{"compound": "tetragonal TiHfGe2O8", "space_group": "I-4", "system": "+1.6% isotropic strain within the (001) plane", "method": "r²SCAN", "computed bandgap energy [eV]": 2.81}
{"compound": "monoclinic RhTeCl", "space_group": "C2/m", "system": "+1.2% shear deformation between [001] and [010]", "method": "r2SCAN+D3(BJ)", "computed bandgap energy [eV]": 0.88, "measured": "unstrained RhTeCl (C2/m): band gap = 0.7 eV (295 K, transmission EELS excitation onset)"}
{"compound": "trigonal AlGa3PAs3", "space_group": "P3m1", "system": "+1% isotropic strain within the (10-10) plane", "method": "SCAN+rVV10", "computed bandgap energy [eV]": 1.02}
{"compound": "orthorhombic HgCu2GeSe2Te2", "space_group": "Amm2", "system": "+3.6% strain along the [100] axis, no transverse cell relaxation", "method": "LDA", "computed bandgap energy [eV]": 0.00}
{"compound": "tetragonal GeTiO3", "space_group": "P4mm", "method": "HSEsol", "computed bandgap energy [eV]": 2.77}
{"compound": "monoclinic Pd4Te3SeCl8", "space_group": "Cm", "method": "SOGGA11-X", "computed bandgap energy [eV]": 2.82}
{"compound": "orthorhombic CS2", "space_group": "Pnma", "system": "at a pressure of 2 GPa", "method": "DD-RSH-CAM", "computed bandgap energy [eV]": 4.57}
{"compound": "NiCuAl2", "space_group": "P4/mmm", "system": "-1% biaxial strain in the (001) plane", "method": "WC", "computed bandgap energy [eV]": 0.00}
{"compound": "tetragonal Ti4TaNb3", "space_group": "P4/mmm", "method": "WC", "computed bandgap energy [eV]": 0.00}
{"compound": "rhombohedral COS", "space_group": "R3m", "system": "at a pressure of 1 GPa", "method": "TM", "computed bandgap energy [eV]": 4.79}
{"compound": "NbSeS", "space_group": "P-3m1", "system": "P-3m1 order with 25% unlike pairs", "method": "GFN1-xTB (tight binding)", "computed bandgap energy [eV]": 0.00}
{"compound": "rhombohedral CuRb2Cs3SbAs", "space_group": "R3m", "method": "evGW@r2SCAN", "computed bandgap energy [eV]": 2.00}